Calculated properties

At the WC level, Mg2IrZn2 (C2/c) shows a mean density of states in a window of roughly ±0.2 eV centred on E$_{F}$ of 0.374 states/eV per atom. According to vdW-DF2, FePt2Ni (P4/mmm) has a mean density of states in a window of roughly ±0.4 eV centred on E$_{F}$ of 1.046 states/eV per atom, a spin polarisation of the electronic states near the Fermi level of -47.02 % and a maximum site-projected spin moment of 2.959 μ_B. At the DFT (PBEsol) level, the (100) surface of K2CaBr4 (C2/m) (6.1 Å film) shows a surface energy of 0.16 J m-2. According to EV93, Sn$_{3}$In$_{5}$Au$_{4}$ (Cm, #8) has a mean density of states in a window of roughly ±0.4 eV centred on E$_{F}$ of 0.339 states/eV per atom. According to HSE06 hybrid DFT, Ti2Ru3Ni2Al3 (P4mm) has a mean density of states in a window of roughly ±0.4 eV centred on E$_{F}$ of 0.220 states/eV per atom. At the r2SCAN meta-GGA level, a (11$\bar{2}$0)-oriented Sc$_{2}$YN surface (R$\bar{3}$m, #166) (4.9 Å film) shows a surface energy of 1.36 J m-2. At the r²SCAN+D3(BJ)-ATM level, the (100) surface of InAl4P5 (I-4) (4.4 Å film) shows a computed energy gap of 1.08 eV. According to r2SCAN meta-GGA, a (0 1 0)-oriented AlNi$_{2}$Hf$_{2}$Sb surface (I$\bar{4}$2d, #122) (10.5 Å film) has a surface energy of 2.09 J m-2. According to HISS, a (0 1 0)-oriented HNiOCl surface (R3m, #160) (6.5 Å film) has an ionization potential (IP) of 8.23 eV. At the AM05 level, PtRh$_{2}$Sc$_{3}$ (P4/mmm, #123) (remark: doubtful) shows a mean density of states in a window of roughly ±0.2 eV centred on E$_{F}$ of 0.470 states/eV per atom. According to DFT (PBEsol), SiGe$_{2}$N$_{4}$ (P2$_{1}$/m, #11) has a computed direct band gap of 2.813 eV. As measured, CrB2 (P6/mmm) has an ordered moment of 0.5 μB (hexagonal C32 (AlB2-type), single crystal, for Cr, neutron scattering). According to DFT (PBEsol), AlB2-type CrB$_{2}$ has a mean density of states in a window of roughly ±0.2 eV centred on E$_{F}$ of 0.861 states/eV per atom, an average Fermi velocity of 2.632 10⁵ m/s, a spin polarisation of the electronic states near the Fermi level of 58.00 % and a maximum site-projected spin moment of 0.645 μ_B. According to HSE06+D3, ReMoTaSe$_{6}$ (Cm, #8) has a mean atomic volume of 20.6 A^3/atom. At the PET-OMAD-S (machine-learned potential) level, Hg$_{3}$S$_{2}$Te (Cc, #9) (remark: without LO-TO splitting) shows a top zone-centre optical mode of 265 cm^-1. At the HISS+SOC level, a (0 0 1)-oriented AgS$_{2}$ surface (Pa$\bar{3}$, #205) (12.2 Å film) shows a work function of 5.81 eV. At the HSE06 hybrid DFT level, the neutral gallium vacancy ($\mathrm{V_{Ga}}$) (site 1 of 3) in Ga$_{7}$Ag$_{2}$Sr$_{3}$ (C2/m, #12) (36-atom cell, from the pure elements) (remark: doubtful: it includes the strain energy of another functional's geometry) shows a formation energy E$_{f}$ of 1.35 eV.